compound	symmetry	system	experiment	method	remark	result
SrMg4O5	C2/m	+1.5% biaxial strain in the (001) plane	-	DFT-r2SCAN	-	lattice constant a 10.27 Å; lattice constant b 3.102 Å; lattice constant c 7.989 Å; density 3.873 g/cm³; mean distance to the nearest neighbour 2.101 Å; shortest distance from Sr to its first shell of neighbours 2.432 Å
Al7N3P3As	Imm2	-	-	DFT-HSE06	-	calculated smallest direct gap 1.058 eV
Hf3Fe	Cmcm	+2% biaxial strain in the (001) plane	-	DFT-PBEsol	-	density of states within about 0.2 eV of the Fermi level 1.150 states/eV per atom; energy relative to the unstrained cell 7.668 meV/atom; mean in-plane stress, positive in tension 3.034 GPa
PbCd2Se2Te	P3m1	-	-	PET-OMAD-S (machine-learned potential)	-	lowest optical phonon at the zone centre (negative if imaginary) 31.11 cm⁻¹
ordered Tl2Se2.5Te0.5	I4/m	at 0.5 GPa	-	DFT-r2SCAN	-	density of states within about 0.2 eV of the Fermi level 0.498 states/eV per atom
Y3ZnGa2 intermetallic	I4/mmm	+3% biaxial strain in the (001) plane	-	DFT (LDA)	-	calculated band gap 0.00 eV
CdHg2Te3	P-3m1	-	-	optB88-vdW	doubtful: it includes the strain energy of another functional's geometry	formation energy -0.09 eV per atom
Hf4NiPd7Al4 intermetallic	P-43m	-	-	MACE-MPA-0 (machine-learned potential)	-	volume 16.3 Å³ per atom
ScZn2SbO6	R3	-	-	optB88-vdW	-	electron effective mass 0.32 electron masses
Ga2B2P3Sb	R3m	+3% biaxial strain in the (0001) plane	-	TPSSh	-	calculated smallest direct gap 0.900 eV
Li4NpO5	I4/m	-	-	DFT-PBEsol	-	magnetic moment 0.10 μB per atom
tantalum tungsten molybdenum selenide (TaWMo2Se8)	Imm2	-	-	TM	doubtful: it includes the strain energy of another functional's geometry	formation energy -0.73 eV per atom
VRe2 intermetallic	Fd-3m	-	-	PBEsol+SOC	doubtful	density of states within about 0.2 eV of the Fermi level 1.242 states/eV per atom; largest spin moment on one atom 0.679 μB; largest orbital moment on one atom, in size 0.039 μB
lithium indium carbide (LiInC)	P63/mmc	-	-	PET-OMAD-S (machine-learned potential)	-	formation energy 0.68 eV per atom
manganese ruthenium gallium nitride (Mn2RuGaN)	P4/mmm	-	-	DFT-PBEsol	-	density of states within about 0.2 eV of the Fermi level 0.694 states/eV per atom; spin polarisation near the Fermi level -21.58 %; largest spin moment on one atom 1.356 μB; magnetocrystalline anisotropy (positive for an easy axis) 0.005 meV/atom; magnetocrystalline anisotropy per volume (positive for an easy axis) 0.074 MJ/m³; orbital moment of the most magnetic element 0.018 μB
cadmium mercury telluride (Cd2HgTe3)	I4/mmm	-	-	DFT (LDA)	-	volume 26.4 Å³ per atom
hafnium niobium oxide (Hf3NbO8)	Cmmm	-1% uniaxial strain along [001]	-	DFT-r2SCAN	-	volume 10.6 Å³ per atom
Cu3VSe4	P-43m	started as Cmm2	-	HSE12s	-	calculated band gap 1.82 eV
In5Ga3As8	C2/m	on the lattice of In5Ga3Sb8	-	DFT-HSE06	-	density of states within about 0.4 eV of the Fermi level 0.330 states/eV per atom
Hf2Mo3 intermetallic	R-3m	-	-	r2SCAN-L	-	density of states within about 0.2 eV of the Fermi level 0.940 states/eV per atom
Ni2Mo2Si3Ge	P4mm	-	-	PET-OMat-S (machine-learned potential)	-	shear modulus (Hill average) 35.74 GPa; Young's modulus (Hill average) 100.1 GPa; elastic constant C11 197.0 GPa; elastic constant C12 158.7 GPa; elastic constant C13 138.1 GPa; elastic constant C33 254.9 GPa
Ta2TiSi3C6	P3m1	+3% biaxial strain in the (11-20) plane	-	DFT-r2SCAN	doubtful: the average over energy may be far from the value at the Fermi level itself, and can even change the other way	density of states within about 0.4 eV of the Fermi level 0.292 states/eV per atom
RhRu6	R-3m	-	-	r2SCAN+rVV10	-	formation energy 0.10 eV per atom
zirconium oxide (Zr3O)	P6322	+1.5% biaxial strain in the (11-20) plane	unstrained Zr3O (R-3c): volume 17.83 Å³/atom (diffraction)	DFT-r2SCAN	-	volume 18.2 Å³ per atom